rev-vdW-DF2 run on Ge4S2SeTe (#6), uniaxial strain ε = +2% along [100] finished: volume = 23.9 Å³/atom
DFT-PBE run on Mg6S3Te2Se (#157) finished: bulk modulus = 44 GPa
PET-MAD-S 1.6 (machine-learned potential) run on Ag4SrCTe (#160) (remark: without LO-TO splitting) finished: top optical phonon = 400 cm-1
DFT (LDA) run on wurtzite AlN (#186) finished: volume = 10.3 Å³/atom; vs observed: volume 10.43 Å³/atom (diffraction)